Computed values

α-Sr₃P₂O₈, biaxially strained by +1.6% in the (0001) plane by PBE => computed lowest direct bandgap 6.045 eV
TeI₂ [P4₂/mnm, no. 136] by LDA => computed lowest direct bandgap 0.674 eV
chalcopyrite ZnSiAs2 [I-42d] by HSE06@PBE => computed lowest direct bandgap 1.769 eV; vs measured: smallest direct gap 2.13 eV (chalcopyrite, 298 K)
Sn₂ZrPb₃O₉ [Pmm2, no. 25], under biaxial strain of +1% in the (001) plane, other dimensions fixed by HSE06@PBE => computed lowest direct bandgap 3.183 eV
TaScBa₂O₆ [P4/mmm, no. 123], biaxially strained by -2.4% in the (001) plane by HSE06+D3(BJ)-ATM => computed lowest direct bandgap 2.657 eV; vs measured: unstrained TaScBa2O6 (Fm-3m): band gap 4.66 eV (powder, diffuse reflectance)
BiTeCl [P6₃mc, no. 186] by LDA (VWN) => computed lowest direct bandgap 1.083 eV; vs measured: band gap 0.77 eV (an absorption edge that doping may raise slightly, at 5 K, by infrared transmission, on thin flakes)
ordered Ge₀.₃₇₅Si₀.₆₂₅ [Amm2, no. 38], -2.4% [010] uniaxial strain by PBE => computed lowest direct bandgap 0.357 eV
Li2HfN2 [P-3m1] by HSE06 => computed lowest direct bandgap 3.839 eV